Calculated properties

GGA-PBE predicts that SrPb3S2Se2 [R-3m] has a ΔE_f of -0.91 eV/atom.

HSE gives 2H-InAs a computed band-gap energy of 0.26 eV. Measurements on InAs (wurtzite, P63mc) find a band gap of 0.48 eV (nanostructure, 10 K, polarized photocurrent spectroscopy).

GGA-PBEsol gives ordered PbHf0.5Ti0.5O3 [P4/mmm] (at 10 GPa) a lattice constant a of 3.969 Å, a lattice constant c of 7.859 Å, a crystallographic density D_x of 9.882 g/cm³, a mean nearest-neighbour distance of 2.105 Å, a shortest center-to-vertex distance in the O coordination polyhedron of 1.885 Å and a longest O bond length in the first coordination shell of 2.044 Å.

PBE+D3(BJ) gives Sb2Te3 [R-3m] (-1.5% biaxial strain in the (0001) plane, other dimensions held) a mean nearest-neighbour distance of 3.014 Å, a shortest center-to-vertex distance in the Sb coordination polyhedron of 2.986 Å and a longest Sb bond length in the first coordination shell of 3.125 Å.